DFT results

Si1 Zr2 (P63/mmc, no. 194)
functional: r2SCAN meta-GGA
volume per atom: 18.9 Å³/atom
experiment: Si1 Zr2 (I4/mcm): volume = 19.39 Å³/atom (diffraction)